Calculated properties

Compound & Symmetry & System & Functional & Remark & Result & measured \\
\hline
Cd1 Mg2 O3 & P$\bar{3}$m1 & - & HSE12 & - & calculated smallest direct gap 4.322 eV & - \\
Au2 Si1 Y3 & P4/mmm & - & PET-MAD-S 1.6 (machine-learned potential) & - & lowest optical phonon at the zone centre (negative if imaginary) 43.63 cm⁻¹ & - \\
Mo1 Si2 V1 & P2/m & - & r2SCAN & - & formation energy -0.16 eV per atom & - \\
Al2 Ga1 O7 P1 & Cm & - & PBEsol & - & transverse speed of sound in a polycrystal 4.452 km/s; elastic Debye temperature 676.9 K & - \\
C2 Sr1 & C2/m & - & r2SCAN & - & volume 19.3 Å³ per atom & C2 Sr1 (I4/mmm): volume = 19.09 Å³/atom (diffraction) \\
TlGaSSe & C2/m & -1.5% uniaxial strain along [100] & optB86b-vdW & - & calculated band gap 0.26 eV & - \\
Ga1 Mn1 V1 & I4mm & +1.5% [001] uniaxial strain & PBEsol & - & volume 12.4 Å³ per atom & - \\
Al1 Pd1 Te4 & P$\bar{1}$ & - & LDA & - & calculated band gap 0.00 eV & - \\
B6 Ga1 Ti2 & R$\bar{3}$m & - & PET-OMat-S (machine-learned potential) & - & lowest optical phonon at the zone centre (negative if imaginary) 142.7 cm⁻¹ & - \\
Ba1 Nb1 O8 P2 & C2/m & +2.25% [100] uniaxial strain & HSE06 & doubtful: a missing or small moment may come from starting with too little spin, or none & density of states within about 0.4 eV of the Fermi level 0.167 states/eV per atom & - \\
B2 Ga1 N2 P1 & I$\bar{4}$m2 & - & HSE06@PBE & - & calculated band gap 1.82 eV & - \\
NaCsSeO4 & I-4 & - & HSE06 & - & calculated smallest direct gap 5.788 eV & - \\